DFT results

| compound | space group | case | functional | remark | result | experimental value |
|---|---|---|---|---|---|---|
| palmierite-type Sr3V2O8 | - | - | r2SCAN | - | a 5.618 Å; unit-cell edge length c 20.16 Å; density 4.453 g/cc; mean NN distance 1.888 Å; shortest O–neighbor distance in the first coordination shell 1.698 Å; longest center-to-vertex distance in the O coordination polyhedron 1.717 Å | a = 5.622, c = 20.115 Å (trigonal R-3m, 300 K, powder XRD) |
| CuF3 | C2/m | - | SOGGA11-X | - | largest atomic spin magnetic moment 1.270 μ_B | - |
| Ag4Sn3Se8 | R-3m | - | r2SCAN | - | DOS within ~0.4 eV of EF 0.249 states/eV per atom | - |
| RbPrCdSe3 | Cmcm | - | MACE-MPA-0 (machine-learned potential) | without LO-TO splitting | highest-frequency Γ mode without LO–TO splitting 192 cm⁻¹ | - |
| C6H9TlF3NO | P21/c | - | RS-DDH | - | calculated direct gap Eg,dir 6.324 eV | - |
| Ag2HgSnS2Se2 | Amm2 | - | HSE06 | - | calculated bandgap 0.7 eV | - |
| filled skutterudite CaFe4Sb12 | - | - | r2SCAN | - | spin polarisation of the electronic states near the Fermi level -81.83 %; largest atomic spin magnetic moment 0.794 μ_B | - |
| HfOCl2 | R3m | at 0.5 GPa | rev-vdW-DF2 | - | volume per atom 18 Å3/atom | - |
| Y2NiPdSn | Imm2 | - | LDA (VWN) | - | calculated bandgap 0.0 eV | - |
| Cs2TeAt6 | I4/m | at the lattice parameters of Rb2TeAt6 | HSE06 | - | calculated direct gap Eg,dir 1.748 eV | - |
| CuCr2S4 | I41/amd | - | optB88-vdW | - | net spin moment 0.7 Bohr magnetons per atom | CuCr2S4 (spinel, Fd-3m): saturation moment per atom 0.654 μB (4 K) |
| NaBeAs | P63/mmc | - | r2SCAN | - | static dielectric constant 11 | - |
| Ca2Au4GaGe3 | P-4m2 | at 2 GPa | HSE06 | doubtful: the average over energy may be far from the value at the Fermi level itself, and can even change the other way | DOS within ~0.2 eV of EF 0.306 states/eV per atom | - |
| Ag6CdGa | P4/mmm | - | HSE06 | - | E_form 0.0 eV/atom | - |
| BeGa2Te4 | I-4 | - | HLE17 | - | calculated bandgap 1.5 eV | - |
| TiMoCN | R3m | at the lattice parameters of ZrMoCN | r2SCAN | - | DOS within ~0.2 eV of EF 0.442 states/eV per atom; average electron speed at the Fermi level 4.478 10⁵ m/s | - |
| stibnite Sb2S3 | Pnma | -1.5% biaxial strain in the (100) plane | r2SCAN+D3(BJ) | - | volume per atom 24 Å3/atom | unstrained Sb2S3 (Pnma): volume 24.41 Å³/atom (diffraction) |
| Pt2Cu3Ga2 | R3m | uniaxial [0001] strain of +3% | PBEsol | - | volume per atom 14 Å3/atom | - |
| Sr2LuRuO6 | P4/mmm | - | PBEsol | not the ground state | volume per atom 14 Å3/atom | Sr2LuRuO6 (P21/c): volume 13.36 Å³/atom (diffraction) |
| GeSi7 | R-3m | +2.4% biaxial strain in the (0001) plane, other dimensions held | LDA | - | DOS within ~0.2 eV of EF 0.462 states/eV per atom; strain-induced change in total energy 13.42 meV/atom; avg. in-plane stress (+ = tension) 3.894 GPa | - |
| Nb3V3RhGa | R3 | - | r2SCAN | - | DOS within ~0.2 eV of EF 1.083 states/eV per atom | - |
| C22H12S2 | P21 | 4 GPa | r2SCAN+D4 | - | harmonic average of the effective mass of holes over crystal directions 1.773 m0 | - |
| CuSiO3 | Pmma | under biaxial strain of -0.8% in the (001) plane | PBEsol+D3(BJ) | not the ground state | net spin moment 0.2 Bohr magnetons per atom | - |
| TaWMoS6 | Cm | -2% biaxial strain in the (001) plane | r2SCAN+D3(BJ) | - | volume per atom 18 Å3/atom | - |